Computed values

Crystal & Space group & Case & Method & Remark & Result & experimental value \\
\hline
Y$_{4}$AsP$_{2}$Se & P2/m & +1.5% biaxial strain in the (001) plane & r2SCAN meta-GGA & - & unit-cell edge length a 7.119 Å; b lattice parameter 4.109 Å; cell parameter along the c axis 6.980 Å; D$_{calc}$ 4.939 g/cm³; average nearest-neighbor distance 2.853 Å; shortest Se–X distance (X in the first shell) 2.946 Å & - \\
Ni4In5Sn3 & P-43m & - & r2SCAN meta-GGA & - & V/N 19.5 Å3/atom & - \\
HgNa$_{2}$GeSe$_{4}$ & I-42m & - & DFT (PBEsol) & - & orientationally averaged effective hole mass (harmonic average) 0.806 mₑ; Voigt–Reuss–Hill shear modulus 11.31 GPa; Young's modulus (Voigt–Reuss–Hill average) 29.95 GPa; single-crystal elastic constant C11 37.92 GPa; single-crystal elastic constant C12 25.93 GPa & - \\
HgAg$_{2}$LaSi & I4mm & - & r2SCAN meta-GGA & - & D$_{calc}$ 8.821 g/cm³; average nearest-neighbor distance 2.717 Å; unit-cell edge length a 4.449 Å; cell parameter along the c axis 11.10 Å; mean distance d$_{avg}$ of the 4 nearest atoms from the Ag site 2.689 Å & - \\
VWPt6 & P-6m2 & - & mBEEF & - & average DOS within approximately ±0.2 eV of the Fermi level 0.583 states/eV per atom & - \\
B2 barium telluride & - & - & rVV10 & - & calculated energy band gap 0.74 eV & - \\
LaNiO3 & Imma & +0.75% shear strain between [010] and [001] & r2SCAN-L & - & average DOS within approximately ±0.2 eV of the Fermi level 0.307 states/eV per atom & - \\
YLu3S8 & P1 & - & r2SCAN meta-GGA & - & enthalpy of formation -1.97 eV/atom & - \\
Na3LiH4Se4 & P1 & - & PET-MAD-S 1.6+D3(BJ) (machine-learned potential) & doubtful & Debye temperature from elastic constants 141.2 K & - \\
BaSrMgWO6 & F-43m & at 7.5 GPa & SevenNet-0 (machine-learned potential) & - & V/N 12.7 Å3/atom & - \\
stannite copper cadmium tin sulfide & I-42m & +3.6% uniaxial strain along [100], other dimensions held & r2SCAN meta-GGA & - & energy relative to the unstrained structure 7.705 meV atom⁻¹; uniaxial stress (+ tensile, − compressive) 3.180 GPa & - \\
BeO & Pm-3n & - & DFT (PBEsol) & - & V/N 8.4 Å3/atom & BeO (P63mc): volume = 6.90 Å³/atom (diffraction) \\
moncheite (platinum ditelluride) & - & -0.8% biaxial strain in the (0001) plane & rSCAN & - & V/N 26.0 Å3/atom & unstrained PtTe2 (P-3m1): volume = 24.43 Å³/atom (diffraction) \\
Bi$_{2}$Li$_{3}$Cs$_{3}$ & R-3m & - & HSE06 hybrid DFT & - & V/N 41.8 Å3/atom & - \\
HfTiSi2S8 & I-4m2 & -2.25% uniaxial strain along [100] & HSE06 hybrid DFT & - & calculated energy band gap 1.86 eV & - \\
WCr$_{2}$ & Fmmm & - & DFT (PBEsol) & - & average DOS within approximately ±0.4 eV of the Fermi level 0.724 states/eV per atom; frequency of the highest optical mode at Γ in the computed cell 347.4 cm-1 & - \\